Bi$_2$O$_2$Se (I4/mmm, tetragonal), (100) facet, 7.7 Å slab by HSEsol => ionization energy 5.43 eV; vs experiment: Bi2O2Se (I4/mmm): ionisation energy 5.1 eV (n-type, valence band level)
Ag$_2$CuSn (Pmn2$_1$, orthorhombic) by PW91 => density of states within about 0.2 eV of the Fermi level 0.258 states/eV per atom
HfTiO$_4$ (P$\bar{4}$2$_1$m, tetragonal), (100) facet, 9.5 Å slab by HSEsol => calculated band gap 4.55 eV; vs experiment: HfTiO4 (orthorhombic, Pbcn): optical gap 3.42 eV (film, annealed, indirect allowed transition, XPS Hf:Ti 0.38:0.62, optical absorption)
BaSrZr$_2$O$_6$ (I$\bar{4}$2m, tetragonal), (100) facet, 5.9 Å slab by DFT-PBE => ionization energy 4.97 eV
Si$_2$CGe (P3m1, trigonal), (11$\bar{2}$0) facet, 7.0 Å slab by DFT-PBE => mean distance to the nearest neighbour 2.052 Å, distance between the film's outermost nuclei 6.997 Å, shortest distance between two atoms 1.791 Å
HfCl$_4$ (P2/c, monoclinic) by PBE+D3(BJ) => mean distance from Hf to its 6 nearest neighbours 2.478 Å
AlCu (P4/mmm, tetragonal), neutral Al vacancy (V$_\text{Al}$), 32-atom supercell at +1.5% (001) epitaxial strain by DFT-PBEsol => mean outward shift of the defect site's first shell of neighbours -0.053 Å, largest shift of a host atom 0.073 Å
BP (P6$_3$/mmc, hexagonal), sheet, layer count 1 by DFT (LDA) => cleavage energy 0.18 J/m²
In$_2$GaAlO$_6$ (P$\bar{6}$m2, hexagonal), Ge-on-Al substitution (Ge$_\text{Al}$), 1/4 substitution by revPBE+D3(BJ) (remark: doubtful: it includes the strain energy of another functional's geometry) => substitution energy 4.58 eV
TaNbPdS$_6$, sheet by DFT-PBEsol => formation energy -0.89 eV per atom
scotlandite (PbSO$_3$), (010) facet, 10.8 Å slab by PBE+rVV10L => calculated band gap 3.07 eV
ScInN$_2$ (P3m1, trigonal), (11$\bar{2}$0) facet, 5.3 Å slab by DFT-PBEsol => mean distance to the nearest neighbour 2.049 Å, distance between the film's outermost nuclei 3.584 Å, shortest distance between two atoms 2.002 Å
CuPN2 (I-42d), (110) surface, 6.2 Å film by PBE+D3(BJ) => electron affinity 4.05 eV
LaNi$_2$P$_2$ (I4/mmm, tetragonal), (100) facet, 4.0 Å slab by DFT (r2SCAN) => calculated band gap 0.00 eV; vs experiment: bulk LaNi2P2 (I4/mmm): band gap 0 eV (a metal, no gap)
HfTe$_2$ (P$\bar{3}$m1, trigonal), sheet, 3-layer by PBE+D3(BJ) => mean distance to the nearest neighbour 2.873 Å, height between the outermost atoms 16.82 Å, mean spacing of the layers 6.610 Å
GeNiSi, (110) film, thickness of about 8 Å, with substitution of the outermost Si by Fe by DFT-PBE => magnetic moment 0.51 μB per atom
NbMoSe$_3$Te (P3m1, trigonal), Sc-on-Nb substitution (Sc$_\text{Nb}$), 1/4 substitution by LAK (remark: doubtful: it includes the strain energy of another functional's geometry) => substitution energy -0.76 eV
P-AuBr, sheet, layer count 1 by DFT (LDA) => electron affinity 3.62 eV
InGa$_4$N$_5$ (I$\bar{4}$, tetragonal), neutral N vacancy (V$_\text{N}$) (next to 3 Ga and 1 In), 30-atom cell, chemical potentials of the pure elements by WC (remark: doubtful: it includes the strain energy of another functional's geometry) => formation energy 2.91 eV
HfZrO$_4$, (010) film, thickness: approx. 10 Å, indexing: ordered cell, substitution: Se for outermost O by DFT (LDA) => electron affinity 4.82 eV
CoNiSi$_4$ (C2/m, monoclinic), (100) facet, 18.6 Å slab by DFT-PBE => surface energy 1.26 J/m²
B$_2$NP (R3m, rhombohedral), (11$\bar{2}$0) facet, 7.3 Å slab by DFT-PBE => surface energy 0.50 J/m²
HfTi$_3$C$_2$N$_2$ (Pmm2, orthorhombic) by DFT-PBEsol => lattice constant a 3.074 Å, lattice constant b 4.318 Å, lattice constant c 6.158 Å
In4GaP3As2 (R3m), (11-20) surface, 6.2 Å film by DFT-PBEsol => electron affinity 4.67 eV